BeO in Fdd2 / r²SCAN / clamped-ion permittivity ε∞ computed with the r2SCAN functional: 2.96; vs experiment: BeO (P63mc): electronic permittivity 2.9 (square of refractive index)
BPS4 in P-42c / r²SCAN / clamped-ion permittivity ε∞ computed with the r2SCAN functional: 4.77
CdBr2Cl3 in P1 / r²SCAN / clamped-ion permittivity ε∞ computed with the r2SCAN functional: 3.87
germanium disulfide (GeS2) in Fd-3m, no. 227 / r²SCAN / clamped-ion permittivity ε∞ computed with the r2SCAN functional: 8.05
aluminum phosphate (AlPO4) in P6222, no. 180 / r²SCAN / clamped-ion permittivity ε∞ computed with the r2SCAN functional: 2.20; vs experiment: AlPO4 (P3221): electronic permittivity 2.35 (along c, optical value quoted from Weber's handbook)
LiBaCuGeSe4 in I-4, no. 82 / r²SCAN / clamped-ion permittivity ε∞ computed with the r2SCAN functional: 6.68
Al(N3)3 in R-3 / r²SCAN / clamped-ion permittivity ε∞ computed with the r2SCAN functional: 2.19
La4SbO4I in Cmmm / r²SCAN / clamped-ion permittivity ε∞ computed with the r2SCAN functional: 6.76